Calculations on hexagonal niobium diselenide [P6_3/mmc, hexagonal] with DFT-LDA yield an average volume per atom of 20.0 Å³ per atom. Experimentally, NbSe2 (P63/mmc) has a volume of 21.44 Å³/atom (diffraction).

With MS2, we obtain for lanarkite (Pb2SO5) a computed band gap E_g of 3.24 eV.

Calculations on Pb5C3Ge2 [P3m1] with r2SCAN meta-GGA yield a mean density of states in a window of roughly ±0.2 eV centred on E_F of 0.204 states/eV per atom.

Calculations on 2H-zinc selenide with DFT (PBEsol) (remark: doubtful) yield a low-frequency dielectric constant of 10.0. In the lab, ZnSe (zincblende, F-43m) shows a static permittivity of 9.2.

With HSE06 hybrid DFT, we obtain for trigonal ordered In0.25Al0.75P0.5As0.5 [P3m1, trigonal] a computed band gap E_g of 1.58 eV.

Calculations on an isolated sheet of gallium(II) sulfide with rSCAN yield a computed minimum vertical band gap of 3.123 eV.

Calculations on rhombohedral zinc chloride [R-3m, rhombohedral] (on the lattice of NiCl2) with revPBE+U yield a computed minimum vertical band gap of 4.446 eV.

With DFT (PBE), we obtain for tetragonal ordered TiGe0.5Si0.5 [P4/mmm, tetragonal] an enthalpy of formation of -0.47 eV atom⁻¹.